1. CSZr2 MAX phase (P6_3/mmc), neutral native S interstitial (S_{i}), 32-atom cell: DFT (PBE) D(E) averaged from about 0.4 eV below to about 0.4 eV above E_F 0.258 states/eV per atom
2. CaMnSi (P4/nmm): MS2 D(E) averaged from about 0.4 eV below to about 0.4 eV above E_F 0.687 states/eV per atom, DOS spin polarization near E_F -30.77 %, highest spin magnetic moment among all atomic sites 2.322 μ_B; vs lab value: ordered moment 2.84 μB (powder, for Mn, neutron diffraction)
3. ZrTaTe4 (P-3m1), Br substituting for Te (next to 3 Zr), 25% Br: LDA (VWN) D(E) averaged from about 0.4 eV below to about 0.4 eV above E_F 0.540 states/eV per atom
4. CsCl-type RuSi (Pm-3m): r2SCAN meta-GGA (remark: doubtful) D(E) averaged from about 0.4 eV below to about 0.4 eV above E_F 0.127 states/eV per atom
5. Mo4ScTa (F-43m), neutral missing Mo atom (VMo), 24-atom cell: DFT (PBE) D(E) averaged from about 0.4 eV below to about 0.4 eV above E_F 0.790 states/eV per atom
6. CGe4Si3 (R3m), P substituting for Ge (PGe) (site 2 of 4), 1 in 16: GFN1-xTB (tight binding) D(E) averaged from about 0.4 eV below to about 0.4 eV above E_F 0.168 states/eV per atom
7. BrPTi2 (P-6m2), Se substituting for Br (SeBr), under +2% of biaxial strain in the (0001) plane (on the ordered crystal's own axes), 25% Se: WC D(E) averaged from about 0.4 eV below to about 0.4 eV above E_F 0.845 states/eV per atom
8. Mo2SeTe3 (Pm): rev-vdW-DF2 D(E) averaged from about 0.4 eV below to about 0.4 eV above E_F 0.359 states/eV per atom